Simulation summary

[HSEsol] ordered AgIn0.5Ga0.5O2 in C2/m: calculated electronic band gap = 1.68 eV
[GW (G0W0@PBE)] Al1 Ga1 In1 N3 in P3m1, -2.25% biaxial strain in the (0001) plane: calculated electronic band gap = 1.48 eV
[rev-vdW-DF2] cubic germanium monotelluride: calculated electronic band gap = 0.30 eV [experiment: GeTe (amorphous): optical gap 0.52 eV (298 K, photon energy where absorption coefficient is 100 cm-1)]
[PBE+D3(BJ)] Sn2Pt2S7Se in Cm, +3% uniaxial strain along [100], other dimensions held: calculated electronic band gap = 0.87 eV
[HSE06@PBE] Cl4 Pb1 Sr1 in R-3m, +4.5% uniaxial strain along [11-20], other dimensions held: calculated electronic band gap = 5.24 eV
[PW91] Co1 Hf2 Pt3 Si4 in C222: calculated electronic band gap = 0.00 eV
[DFT-PBE] Ru1 Ti1 in Pm-3m, on the lattice of ScRu: calculated electronic band gap = 0.00 eV [experiment: unstrained Ru1 Ti1 (B2, Pm-3m): band gap 0 eV (a metal, no gap)]
[DFT-PBE] La2YLuO6 in Pm, on the lattice of La2YScO6: calculated electronic band gap = 3.20 eV
[DFT (LDA)] TiS3 in P21/m, -0.75% biaxial strain in the (001) plane: calculated electronic band gap = 0.00 eV [experiment: unstrained TiS3 (P21/m): band gap 1.3 eV]
[DFT-PBEsol] InGaCuO4 in R3m, +1.5% uniaxial strain along [11-20]: calculated electronic band gap = 0.00 eV
[r2SCANh] CsCl-type rubidium bromide in Pm-3m: calculated electronic band gap = 5.62 eV [experiment: RbBr (rocksalt, Fm-3m): band gap 7.4 eV]
[GW (G0W0@PBE)] tetragonal perovskite lead titanium oxide: calculated electronic band gap = 3.79 eV
[GW (G0W0@PBE)] Mo2STe3 in P3m1: calculated electronic band gap = 0.67 eV
[DFT-HSE06] NaBiCl4, sheet: calculated electronic band gap = 3.80 eV
[HSE06@PBE] ordered Ge0.25Si0.75O2 in Pmmm, +2.4% biaxial strain in the (001) plane, other dimensions held: calculated electronic band gap = 5.22 eV
[DFT (LDA)] B2 Co1 Ni3 in Fmm2, -0.75% biaxial strain in the (001) plane: calculated electronic band gap = 0.00 eV
[WC] delta-AuSn in P63/mmc, -1% uniaxial strain along [11-20]: calculated electronic band gap = 0.00 eV [experiment: unstrained AuSn (B8_1, P63/mmc): band gap 0 eV (a metal, no gap)]
[DFT-HSE06] zirconium(IV) selenide in P-3m1, -3% uniaxial strain along [11-20] (remark: doubtful: the step to a band edge, which was taken from another method's bands, may not hold here): calculated electronic band gap = 0.33 eV [experiment: unstrained ZrSe2 (1T, P-3m1): band gap 1.2 eV]
[DFT-r2SCAN] ordered TiCl1.5Br1.5, two-dimensional crystal: calculated electronic band gap = 0.57 eV
[DFT-PBE] Hf1 Nb1 O8 V2 in C2/m, no spin: calculated electronic band gap = 0.00 eV
[DFT-r2SCAN] ordered LaAl1.5In0.5 in Pmm2: calculated electronic band gap = 0.00 eV
[DFT-HSE06] C1 F2 Sc2 in P-3m1: calculated electronic band gap = 1.85 eV
[DFT-PBE] 4H-germanium, at 3 GPa: calculated electronic band gap = 0.00 eV
[GW (G0W0@PBE)] rhombohedral KNbO3 in R3m, +2% uniaxial strain along [0001], other dimensions held: calculated electronic band gap = 4.08 eV